Computed values

Q: What does LDA give for Mg1 Se5 Sn4 (R-3m, No. 166)?
A: The theoretical E_gap is 0.00 eV.

Task: estimate the r2SCAN result for Ga2 O6 Sr3 (I4/mmm, No. 139).
Answer: theoretical E_gap 1.71 eV

Q: What does vdW-DF3-opt2 give for Mg2 S1 Te1 (P3m1, No. 156) (ε_[0001] = -2%, uniaxial)?
A: The theoretical E_gap is 1.55 eV.

Task: estimate the B1WC result for half-Heusler TiPtGe (ε_[110] = -0.75%, uniaxial).
Answer: theoretical E_gap 1.75 eV

Task: estimate the PBEsol result for Au1 Cu1 O4 Rb2 (Amm2, No. 38).
Answer: theoretical E_gap 0.58 eV

Q: What does HISS give for Ir1 Ru1 Si2 Zr1 (I-4m2, No. 119)?
A: The theoretical E_gap is 0.00 eV.

Q: What does HSE06 give for Cd1 Pb1 Se2 (P-4m2, No. 115)?
A: The theoretical E_gap is 1.37 eV.

Q: What does HSE06 give for SiO2 (I-42d) (+1% uniaxial strain along [110])?
A: The theoretical E_gap is 7.54 eV.
In experiments on unstrained SiO2 (quartz, P3121), the band gap is 9.0 eV (approximate).

Q: What does SCAN give for Cu2 Ge2 Sc1 Y1 (P3m1, No. 156) (in the unit cell of YScAu2Ge2)?
A: The theoretical E_gap is 0.00 eV.

Q: What does HSE06 give for ZrAuCu4 (F-43m) (+1.6% biaxial strain in the (111) plane, other dimensions held)?
A: The theoretical E_gap is 0.00 eV.

Task: estimate the HSE06 result for S1 Se4 Sn6 Te1 (P3m1, No. 156) (in the unit cell of Ge6SSe4Te).
Answer: theoretical E_gap 0.00 eV

Q: What does HSE06 give for Fe2 I6 Pb1 (C2/m, No. 12)?
A: The theoretical E_gap is 2.84 eV.

Task: estimate the LDA (VWN) result for Cl1 O4 Sb2 Sc1 (P4/mmm, No. 123).
Answer: theoretical E_gap 0.99 eV

Q: What does TASK give for cadmium carbodiimide (R-3m, No. 166) (-0.5% (0001) biaxial strain)?
A: The theoretical E_gap is 3.48 eV.

Q: What does LDA give for Ga1 Pt1 Sc1 (P-62m, No. 189)?
A: The theoretical E_gap is 0.00 eV.

Q: What does DD-r²SCANH+SOC give for Cd1 K1 Na1 Se2 (I-4m2, No. 119)?
A: The theoretical E_gap is 2.58 eV.

Q: What does DD-r²SCANH give for Bi2 O8 Sb1 V1 (I-4, No. 82) (P = 20 GPa)?
A: The theoretical E_gap is 3.25 eV.

Q: What does HSE06 give for carborundum (Imm2, No. 44) (P = 15 GPa)?
A: The theoretical E_gap is 1.14 eV.
Experiment gives SiC (4H, P63mc) at ambient pressure a band gap of 3.26 eV (indirect).

Task: estimate the HSE06 result for CuAu-ordered InCuS2 (P-4m2).
Answer: theoretical E_gap 1.20 eV
Experimentally, InCuS2 (chalcopyrite, I-42d) has a band gap of 1.55 eV.

Q: What does r2SCAN give for Ga5 P3 Sb2 (R3m, No. 160)?
A: The theoretical E_gap is 0.00 eV.

Q: What does HSE06 give for Ga2 In3 N5 (R3m, No. 160)?
A: The theoretical E_gap is 0.99 eV.

Task: estimate the r²SCAN+SOC result for Sn1 Sr4 Te5 (I4/mmm, No. 139).
Answer: theoretical E_gap 0.92 eV

Q: What does HSE06 give for Ca2 S3 Sn1 (Immm, No. 71)?
A: The theoretical E_gap is 1.95 eV.

Task: estimate the HISS result for Zr6GaSb (Pm-3).
Answer: theoretical E_gap 0.00 eV

Q: What does HSE06 give for SnS2 (Fd-3m)?
A: The theoretical E_gap is 2.09 eV.
In the lab, SnS2 (2H polytype, hexagonal layered, P-3m1) shows a band gap of 2.25 eV (single crystal, 300 K, FTIR optical absorption).

Q: What does PBEsol give for zinc silicon nitride (P3m1, No. 156) (ε_[11-20] = +1.5%, uniaxial)?
A: The theoretical E_gap is 0.68 eV.

Task: estimate the HSE06 result for Se6 Ta1 Ti1 Zr1 (P3m1, No. 156) (+1.5% biaxial (0001) strain at constant perpendicular cell length).
Answer: theoretical E_gap 0.00 eV

Q: What does PBEsol give for MgCdS2 (R3m) (-1.5% biaxial strain in the (0001) plane)?
A: The theoretical E_gap is 1.80 eV.

Task: estimate the HSE06 result for Cd3 S2 Se4 Zn3 (P3m1, No. 156) (ε_[1-100] = +1.6%, uniaxial).
Answer: theoretical E_gap 1.74 eV

Q: What does OFR2 give for Ge1 Rh4 Si1 Ti2 (Cmmm, No. 65) (+1.5% biaxial (001) strain at constant perpendicular cell length)?
A: The theoretical E_gap is 0.00 eV.

Task: estimate the HSE06 result for Ag1 Au1 Pd1 (I4mm, No. 107).
Answer: theoretical E_gap 0.00 eV

Q: What does PBEsol give for K1 Li2 Se4 V1 (I-42m, No. 121)?
A: The theoretical E_gap is 0.78 eV.